Calculations on RaSr2Po3 (#164) with r2SCAN+rVV10 yield a me* (DOS) of 0.92 m0, an electron effective density of states (Nc) at 300 K of 2.2e+19 cm⁻³, a ΔE to next CB of 1.22 eV, an effective mass of holes of 0.62 m0, a hole DOS mass mdh of 0.73 m0 and a 300 K effective density of valence-band states NV of 1.6e+19 cm⁻³.
Calculations on Zr4AlSi (#124) with DFT (r2SCAN) yield an Al quadrupolar coupling constant CQ (absolute value) of 4.27 MHz, a highest Al NQR frequency of 1.28 MHz, a main component Vzz of the EFG tensor at Si of 4.83 ×10²¹ V/m² and a ηQ(Si) of 0.00.
Calculations on C23H16 (#2) with r2SCAN+rVV10 yield a V/N of 9.3 Å3/atom. When it is measured, the volume is 9.84 Å³/atom (296 K, diffraction).
With DFT (r2SCAN), we obtain for adamite (Zn2(AsO4)(OH)) a number of electrons in occupied 3d states per Zn atom of 9.9, a mean energy of the filled zinc 3d states measured from the valence band edge of -4.13 eV, a number of electrons in occupied 1s states per H atom of 0.3, a mean energy of the filled hydrogen 1s states measured from the valence band edge of -6.01 eV, a number of electrons in occupied 4s states per As atom of 0.5 and a mean energy of the filled arsenic 4s states measured from the valence band edge of -9.14 eV.
With r2SCAN+rVV10, we obtain for K3PuSb2Te6 (C2/m) a magnetic moment per atom of 0.00 μB/atom.
With DFT (r2SCAN), we obtain for CmBN2 (#167) a mean net Bader charge per curium atom of 1.92 e, an average net Bader charge per B atom of 2.24 e and an average net Bader charge per N atom of -2.08 e.
With DFT (r2SCAN), we obtain for Zn3FeCr8S16 (#160) a nearest-neighbour Fe–S distance of 2.31 Å, a nearest-neighbour Zn–S distance of 2.32 Å and a nearest-neighbour Cr–S distance of 2.40 Å.
With DFT (r2SCAN), we obtain for Li4RhTiO6 (C2) a hole effective mass at 3° from the a axis of 2.2 m0, a valence-band hole effective mass at an angle of 3° to the reciprocal axis c* of 4.8 m0 and a hole mass along the b-axis of 5.9 m0.